Simulation summary

Calculations on Sc4GaN5 [I-4m2] with PBEsol yield a bulk modulus B0 of 153 GPa.

With AM05, we obtain for Sr4MgZn3 [I41/amd, No. 141] a N(E) within ~0.4 eV of EF of 0.711 states/eV per atom.

With BEEF-vdW, we obtain for TaMoRu2Ni2Si6 [Cm, No. 8] a N(E) within ~0.4 eV of EF of 0.449 states/eV per atom.

With HSE06, we obtain for CoCuAuNi2 [P4mm, No. 99] (+1.6% (001) biaxial strain) (remark: doubtful) a strain energy of -17.02 meV/atom and a mean in-plane stress (negative in compression) of 0.450 GPa.

Calculations on BaRu2AsP [I4mm, No. 107] with PBEsol yield a bulk modulus B0 of 92 GPa.

Calculations on BeMg2Te2Se [Cm, No. 8] with PBEsol yield a ΔEf of -0.69 eV per atom.

Calculations on wurtzite LiBr with WC yield a harmonic average of the effective mass of holes over crystal directions of 1.051 m₀.

Calculations on CuAgO3 [C2, No. 5] with r2SCAN yield a cell volume per atom of 11.2 Å3/atom.

With MS2, we obtain for bcc SF6 [Im-3m] a theoretical band gap Eg of 7.58 eV.

With HSE06, we obtain for FePd2Cu [I4/mmm, No. 139] (90° spiral magnetic order) a theoretical band gap Eg of 0.00 eV.

Calculations on C16H11ClO [P1] (+0.5% biaxial strain in the (001) plane) with r2SCAN+D3(BJ) yield a cell volume per atom of 10.0 Å3/atom. Experimentally, unstrained C16H11ClO (P1) has a volume of 10.22 Å³/atom (100 K, diffraction).

Calculations on Na2AgPS4 [I-4, No. 82] with PET-MAD-S 1.6 (machine-learned potential) yield a cell volume per atom of 22.1 Å3/atom.